First-principles data

PET-MAD-S 1.6+D3(BJ) (machine-learned potential) run on W4SSe7 (space group P3m1) finished: average volume per atom = 20.4 Å3/atom
SevenNet-0 (machine-learned potential) run on ZrHf2CN2 (space group P-3m1) finished: average volume per atom = 12.2 Å3/atom
DFT-LDA run on WS3 (space group Cmcm) finished: average volume per atom = 25.2 Å3/atom
GGA-PBEsol run on 39R-SiC (space group R3m), +3% biaxial strain in the (11-20) plane finished: average volume per atom = 10.9 Å3/atom [experimental value: unstrained SiC (P3m1): volume 10.34 Å³/atom (diffraction)]